According to GGA-PBE, tetragonal LuNi₄Cu₅Zn₂ (P4/mbm) has an a-axis lattice constant of 7.995 angstrom and a c lattice constant of 4.949 angstrom. According to GLLB-SC, orthorhombic Al₃P₂As (C222) (+1.6% biaxial strain in the (001) plane) has a calculated band gap E_g of 2.4 eV. At the PET-MAD-S 1.6 (machine-learned potential) level, trigonal ordered Sc₀.₅In₀.₅N (P-3m1) (-1.2% uniaxial strain along [0001]) shows an atomic volume of 12 Å³/atom. At the vdW-DF level, tetragonal ordered PbS₀.₅Se₀.₅ (P4/nmm) shows a formation energy from the elements of -0.7 eV/atom. According to GGA-PBEsol, a 2D form of ordered ZrS₁.₅Se₀.₅ has a conduction band minimum below the vacuum level of 5.8 eV. At the HSE06 level, a 2D form of tungsten(IV) sulfide (WS₂) shows a conduction band minimum below the vacuum level of 3.8 eV. According to GGA-PBE, monoclinic Pb₂SSeTe₂ (C2/m) has a formation energy from the elements of 0.0 eV/atom. At the SevenNet-l3i5 (machine-learned potential) level, orthorhombic cobalt monoboride (CoB) (Pnma) (-2.4% uniaxial strain along [100]) shows a ΔE vs. the undeformed cell of 3.290 meV per atom and a uniaxial normal stress (compression negative) of -5.690 GPa. At the GGA-PBEsol level, trigonal PbHgSe₂ (P3m1) shows an electron effective mass of 0.16 m0. According to Tersoff (force field), zinc blende Si₀.₅Ge₀.₅ (-1.5% biaxial strain in the (001) plane) (remark: without LO-TO splitting) has a highest Γ-point phonon frequency of 461 cm⁻¹. Experiment gives Si0.5Ge0.5 (diamond-type random alloy, Fd-3m) a highest zone-centre phonon of 490 cm⁻¹ (film, 300 K, Raman scattering). According to r²SCAN, trigonal ordered Sn₀.₅Si₀.₅C (P3m1) (P3m1 order with 12% unlike pairs) (remark: doubtful: it includes the strain energy of another functional's geometry) has an energy relative to the P63mc ordering of 25.54 meV per atom. According to SevenNet-0+D3(BJ) (machine-learned potential), cuprite (red copper oxide) (-1.2% biaxial strain in the (111) plane) (remark: without LO-TO splitting) has a highest Γ-point phonon frequency of 626 cm⁻¹. When unstrained Cu2O (Pn-3m) is measured, the highest zone-centre phonon is 79 meV (Γ4- (Γ15-) mode). At the MACE-MPA-0+D3(BJ) (machine-learned potential) level, tetragonal niobium(III) nitride (NbN) (I4₁md) shows an elastic stiffness c44 of 179.4 GPa, a Poisson's ratio (Hill) of 0.305, a longitudinal wave speed c_L in a polycrystal of 8.804 km/s, a polycrystalline shear wave velocity of 4.667 km/s and an elastic Debye temperature θ_D of 702.8 K. In experiments on NbN (hexagonal epsilon-NbN, P63/mmc), the Poisson's ratio is 0.272 (ceramic, 300 K, ultrasonic interferometry), the longitudinal speed of sound is 8.77 km/s (ceramic, 300 K, ultrasonic interferometry), the transverse speed of sound is 4.91 km/s (ceramic, 300 K, ultrasonic interferometry) and the Debye temperature is 738 K (ceramic, 300 K, from elastic constants, ultrasonic interferometry). At the LAK level, orthorhombic WPtSe₄ (Pmn2₁) (on the lattice of WSnSe4) shows a DOS within ~0.4 eV of E_F of 0.506 states/eV per atom. According to HSE06+D3(BJ), trigonal InGa₃Al₂P₆ (P3m1) has a calculated band gap E_g of 1.8 eV. At the LDA level, rhombohedral TaMo₃N₄ (R-3m) (at 1.5 GPa) shows a DOS within ~0.2 eV of E_F of 0.629 states/eV per atom. At the LAK level, Ag6InSn (P4/mmm) shows a calculated band gap E_g of 0.0 eV. At the GW (G₀W₀@PBE) level, Ge5STe4 (Cm) (-1.2% biaxial strain in the (001) plane) shows a calculated band gap E_g of 0.6 eV. According to HSE06@PBE, tetragonal HgClI (P-4m2) has a calculated minimum direct energy gap of 1.649 eV. At the r²SCAN level, rhombohedral HfSnO₄ (R-3m) shows a volumetric mass density of 9.268 g/cc, a mean nearest-neighbour distance of 2.174 angstrom, an a-axis lattice constant of 3.527 angstrom, a c lattice constant of 18.02 angstrom and an average distance from the Sn site to its 8 nearest neighbors of 2.195 angstrom. At the SCAN level, famatinite Ga₀.₇₅Al₀.₂₅As (+3% uniaxial strain along [100]) shows an electron effective mass of 0.06 m0. According to PET-OMat-S (machine-learned potential), monoclinic CoNi₃Ge₂Si₂ (Pm) has a Hill-averaged shear modulus G_H of 61.48 GPa and a Young's modulus (Voigt–Reuss–Hill average) of 163.1 GPa. According to r2SCAN+D3(BJ), rhombohedral ordered AlP₀.₅As₀.₅ (R3m) has a calculated minimum direct energy gap of 2.623 eV. At the PBEsol+D3(BJ) level, Zn2GaAl3O8 (Cm) (-1.5% biaxial strain in the (001) plane) shows a calculated minimum direct energy gap of 2.292 eV.